compound, space group, case, functional, remark, volume per atom [Å3/atom], expt.
NaV₇O₁₂, No. 148, -, PBE+U, -, 10.6, -
Mo2SSe3, P-3m1, -1.5% biaxial strain in the (0001) plane, GFN1-xTB (tight binding), doubtful: it relaxed to a cell whose proportions differ from the given one's by over 8%, 19.2, -
K₂AgInF₆, No. 225, -, MACE-MPA-0+D3(BJ) (machine-learned potential), -, 18.1, -
Hf₃Mo₃C₂N₄, No. 156, +0.75% biaxial strain in the (11-20) plane, PET-MAD-S 1.6 (machine-learned potential), -, 11.3, -
Fe3Co4Pt, Cmmm, -1.2% uniaxial strain along [001], PBEsol, -, 11.6, -
WMoO6, Cmm2, started as Cmm2 (form 1), PET-OMAD-S (machine-learned potential), -, 14.0, -
molybdenum phosphide, No. 187, -3% biaxial strain in the (10-10) plane, PET-OMAD-S (machine-learned potential), -, 13.7, unstrained MoP (P-6m2): volume = 14.35 Å³/atom (diffraction)
Sr2TiMoTe6, P-3m1, -, PBEsol, -, 28.9, -
inverse Heusler Ti₂CoSi, -, -, RPBE, -, 14.0, -
Cd₂HgZn₃Te₆, No. 156, -, Stillinger-Weber (force field), -, 31.0, -
GeHf₃O₈, No. 10, -, PBE, -, 12.0, -
Pb6S5Se, P-6m2, -, PET-MAD-S 1.6 (machine-learned potential), -, 33.1, -
Bi₆TeSe₅, No. 156, -1% biaxial strain in the (0001) plane, PET-OMat-S+D3(BJ) (machine-learned potential), -, 29.7, -
hafnium silicate, No. 26, -, MACE-MPA-0 (machine-learned potential), -, 17.4, HfSiO4 (I41/amd): volume = 10.73 Å³/atom (diffraction)
CuIn₂Sn₂, No. 15, -4.5% uniaxial strain along [010], PBEsol, -, 22.5, -
Mo2SSe2Te, Cm, +2.4% uniaxial strain along [001], PET-OMAD-S+D3(BJ) (machine-learned potential), -, 19.3, -
lithium metagermanate, No. 36, +0.5% biaxial strain in the (010) plane, PBE, -, 11.1, unstrained Li2GeO3 (Cmc21): volume = 10.66 Å³/atom (diffraction)
ordered Hf₀.₂₅Zr₀.₅Ti₀.₂₅N, No. 25, +1.5% uniaxial strain along [100], PBE, -, 11.5, -
CsCl-type potassium iodide, -, -, SevenNet-l3i5+D3(BJ) (machine-learned potential), -, 38.2, KI (Fm-3m): volume = 43.78 Å³/atom (diffraction)
Fe₂Co₃, No. 139, -, PET-OMat-S (machine-learned potential), -, 11.4, -
KBiTi₂O₆, No. 121, -, PBE, -, 12.1, -
3R-tantalum disulfide, -, at 1 GPa, LDA, -, 17.8, TaS2 (Fmm2) at ambient pressure: volume = 35.06 Å³/atom (diffraction)
ordered W₀.₅Mo₀.₅S₁.₇₅Se₀.₂₅, No. 6, -1.5% biaxial strain in the (001) plane, MACE-MPA-0+D3(BJ) (machine-learned potential), -, 17.6, -
InGa₅P₆, No. 8, -, PBE, -, 21.7, -